DFT results

At the B3LYP level, a Bi$_{\mathrm{Si}}$ center in stishovite (silicon dioxide) (1-in-8 replacement) shows a theoretical max. energy gap near E$_{F}$ of 3.114 eV and a theoretical E$_{LUMO}$ − E$_{HOMO}$ of 0.000 eV. Experiment gives undoped SiO2 (P42/mnm) an optical gap of 8.75 eV (single crystal, 290 K, optical absorption threshold).
At the GGA-PBEsol level, an In$_{\mathrm{Zn}}$ center (next to 3 S and 1 Se) in ordered ZnS$_{0.5}$Se$_{0.5}$ (R3m, No. 160) (1-in-14 replacement) shows a theoretical max. energy gap near E$_{F}$ of 0.954 eV and a theoretical E$_{LUMO}$ − E$_{HOMO}$ of 0.000 eV.